Simulation summary

Calculations on Al<sub>2</sub>Ru [Pnma, #62] with HSE12 yield a density of states within about 0.4 eV of the Fermi energy of 0.284 states/eV per atom. Calculations on HfRh2AsP [P3m1] (superlattice, 1/1 stacking) with vdW-DF yield a density of states within about 0.4 eV of the Fermi energy of 0.524 states/eV per atom. Calculations on Nb<sub>2</sub>Pd<sub>3</sub>Pt<sub>3</sub> [Pmmm, #47] (1 + 1 superlattice) with r2SCAN+D3(BJ) yield a density of states within about 0.4 eV of the Fermi energy of 0.468 states/eV per atom. With r2SCAN+D3(BJ), we obtain for NbSSe [P3m1, #156] (4 + 4 superlattice) a density of states within about 0.4 eV of the Fermi energy of 0.525 states/eV per atom. Calculations on AlFePRu [Pmm2, #25] (1 + 1 superlattice) with PBEsol yield a density of states within about 0.4 eV of the Fermi energy of 0.696 states/eV per atom, a DOS spin polarization near E<sub>F</sub> of -18.76 % and a max. atomic spin moment m<sub>s</sub> of 1.267 Bohr magnetons. Calculations on ordered IrSn<sub>0.5</sub>Ge<sub>0.5</sub> [P-3m1, #164] (4 + 4 superlattice) with PBEsol yield a density of states within about 0.4 eV of the Fermi energy of 0.398 states/eV per atom. With r2SCAN+D3(BJ)-ATM, we obtain for ordered Ta<sub>0.5</sub>Nb<sub>0.5</sub>Te<sub>2</sub> [P3m1, #156] (2 + 2 superlattice) a density of states within about 0.4 eV of the Fermi energy of 0.722 states/eV per atom. Calculations on AuGaNiPt [P4/nmm, #129] (1 + 1 superlattice) with rMGGAC yield a density of states within about 0.4 eV of the Fermi energy of 0.671 states/eV per atom. Calculations on Cu<sub>3</sub>Ni<sub>3</sub>Rh<sub>2</sub> [Pmmm, #47] (1 + 1 superlattice) with MS0 yield a density of states within about 0.4 eV of the Fermi energy of 0.975 states/eV per atom, a DOS spin polarization near E<sub>F</sub> of -25.27 % and a max. atomic spin moment m<sub>s</sub> of 0.779 Bohr magnetons. Calculations on GaInLaPd<sub>2</sub>Sc [P2/m, #10] (1 + 1 superlattice) with rMS-RPBEl yield a density of states within about 0.4 eV of the Fermi energy of 0.679 states/eV per atom. With PBEsol, we obtain for AuCuGa<sub>4</sub>In<sub>2</sub>La<sub>2</sub> [Pmm2, #25] (2 + 2 superlattice) a density of states within about 0.4 eV of the Fermi energy of 0.309 states/eV per atom. Calculations on AgTi [Pmma, #51] with MS2 yield a density of states within about 0.4 eV of the Fermi energy of 0.808 states/eV per atom, a DOS spin polarization near E<sub>F</sub> of 11.70 % and a max. atomic spin moment m<sub>s</sub> of 1.021 Bohr magnetons. Calculations on Zr2Mn2Co2SnPb [P-4m2] (1 + 1 superlattice) with r2SCAN+rVV10 (remark: not the ground state) yield a density of states within about 0.4 eV of the Fermi energy of 0.764 states/eV per atom, a DOS spin polarization near E<sub>F</sub> of -68.54 % and a max. atomic spin moment m<sub>s</sub> of 3.583 Bohr magnetons. Calculations on ordered Hf<sub>0.5</sub>Zr<sub>0.5</sub>CuSn<sub>0.5</sub>Si<sub>0.5</sub>P [Pmm2, #25] (1 + 1 superlattice) with LAK yield a density of states within about 0.4 eV of the Fermi energy of 0.158 states/eV per atom. Calculations on Cu<sub>3</sub>MoNi<sub>3</sub>Ta [P3m1, #156] (2 + 2 superlattice) with PBEsol yield a density of states within about 0.4 eV of the Fermi energy of 0.984 states/eV per atom. With r2SCAN, we obtain for Au<sub>2</sub>ScTi [P2/m, #10] (2 + 2 superlattice) a density of states within about 0.4 eV of the Fermi energy of 0.700 states/eV per atom, a DOS spin polarization near E<sub>F</sub> of 15.16 %, a Voigt–Reuss–Hill shear modulus of 27.89 GPa, a Hill-averaged Young's modulus of 77.94 GPa, a max. atomic spin moment m<sub>s</sub> of 0.922 Bohr magnetons and a Poisson's ratio ν<sub>H</sub> in the Hill approximation of 0.397. With AM05, we obtain for MoNi3Pd4 [P-4m2] a density of states within about 0.4 eV of the Fermi energy of 1.326 states/eV per atom. Calculations on C<sub>2</sub>La<sub>2</sub>Mg [I4/mmm, #139] with r2SCAN yield a density of states within about 0.4 eV of the Fermi energy of 0.639 states/eV per atom. With LDA, we obtain for Nd2InTl [P4/mmm] a density of states within about 0.4 eV of the Fermi energy of 4.563 states/eV per atom, a DOS spin polarization near E<sub>F</sub> of 83.78 % and a max. atomic spin moment m<sub>s</sub> of 3.435 Bohr magnetons. Calculations on Al<sub>4</sub>NiPt [P4/mmm, #123] (1 + 1 superlattice) with PBEsol yield a density of states within about 0.4 eV of the Fermi energy of 0.418 states/eV per atom. Calculations on AlTe [P6<sub>3</sub>/mmc, #194] with LDA yield a density of states within about 0.4 eV of the Fermi energy of 0.320 states/eV per atom. With r2SCAN, we obtain for Ga<sub>2</sub>NiPt<sub>2</sub>Ti [Amm2, #38] a density of states within about 0.4 eV of the Fermi energy of 0.627 states/eV per atom. With TM, we obtain for GaMo<sub>3</sub>RhV<sub>3</sub> [R-3, #148] (2 + 2 superlattice) a density of states within about 0.4 eV of the Fermi energy of 1.079 states/eV per atom. Calculations on CaCu<sub>4</sub>O<sub>6</sub>Pb [Pmm2, #25] (1 + 1 superlattice) with HSE06 yield a density of states within about 0.4 eV of the Fermi energy of 0.220 states/eV per atom. With LAK, we obtain for Ti6MoFe [Pm-3] a density of states within about 0.4 eV of the Fermi energy of 1.648 states/eV per atom. With r2SCAN+D3(BJ), we obtain for 1T-ZrTe2 [P-3m1] a density of states within about 0.4 eV of the Fermi energy of 0.259 states/eV per atom. Calculations on Nb2Cu [I4/mcm] with LDA yield a density of states within about 0.4 eV of the Fermi energy of 1.023 states/eV per atom. With WC, we obtain for AsIr<sub>2</sub>LaSi [I4mm, #107] a density of states within about 0.4 eV of the Fermi energy of 0.425 states/eV per atom. With r2SCAN, we obtain for D03 Fe<sub>3</sub>Ge a density of states within about 0.4 eV of the Fermi energy of 0.730 states/eV per atom, a DOS spin polarization near E<sub>F</sub> of -44.62 % and a max. atomic spin moment m<sub>s</sub> of 2.603 Bohr magnetons. In experiments on Fe3Ge (Pm-3m), the ordered moment is 2.2 μB (for Fe, by magnetisation measurements). Calculations on CuNi [P-3m1, #164] (4 + 4 superlattice) with vdW-DF yield a density of states within about 0.4 eV of the Fermi energy of 0.993 states/eV per atom, a DOS spin polarization near E<sub>F</sub> of -50.36 % and a max. atomic spin moment m<sub>s</sub> of 0.604 Bohr magnetons. With r2SCAN, we obtain for LuN<sub>4</sub>Ta<sub>2</sub>Y [P-3m1, #164] (3 + 3 superlattice) a density of states within about 0.4 eV of the Fermi energy of 0.029 states/eV per atom. With PBEsol, we obtain for IrNiP<sub>2</sub>Ta<sub>2</sub> [P2<sub>1</sub>/m, #11] (4 + 4 superlattice) a density of states within about 0.4 eV of the Fermi energy of 0.476 states/eV per atom.